First-principles data

sodium tantalum oxide in R-3c
functional: r2SCAN+U
E_f: -2.98 eV per atom
experiment: NaTaO3 (orthorhombic perovskite, Pnma): formation enthalpy = -1378 kJ/mol (powder, 298 K, oxide melt solution calorimetry with thermochemical cycle)

TiNbMnFe in F-43m
functional: r²SCAN
E_f: -0.08 eV per atom

PrSiC6 in P6/mmm
functional: r2SCAN+D4
E_f: -0.17 eV per atom

dicopper tin trisulfide in Cc
functional: r²SCAN
E_f: -0.42 eV per atom
experiment: formation enthalpy = -263.8 kJ/mol (powder, measured enthalpy of 2CuS + SnS reaction)

TiV2O7 in C2
functional: r²SCAN
E_f: -2.74 eV per atom

Cs2Li2SeS in Pmma
functional: HSEsol
E_f: -1.32 eV per atom

Sc3AuZn2N in Fd-3m
functional: r²SCAN
E_f: -0.99 eV per atom

ScGa6 in P4/nbm
functional: r²SCAN
E_f: -0.24 eV per atom

BiSc2SbO8 in Cm
functional: r2SCAN+rVV10
E_f: -2.39 eV per atom

CsLiHfTeS2 in Cmcm, spin polarization neglected
functional: r2SCAN+rVV10
E_f: -1.49 eV per atom

Ca2NiSi3 in Fddd
functional: r²SCAN
E_f: -0.60 eV per atom

Sr3MgZnAs2Se2 in R3m
functional: r2SCAN+rVV10
E_f: -1.60 eV per atom

NiMoO4 in Cmcm
functional: r2SCAN+U+rVV10
E_f: -1.71 eV per atom
experiment: NiMoO4 (C2/m): formation enthalpy = -251.3 kcal/mol (298 K)

Mn7Si12 in I4122
functional: r²SCAN
E_f: -0.23 eV per atom

Ca3Ga2Te2O12 in I4_1/acd
functional: r²SCAN
E_f: -2.15 eV per atom

MnRuAl2 in Fm-3m
functional: r²SCAN
E_f: -0.54 eV per atom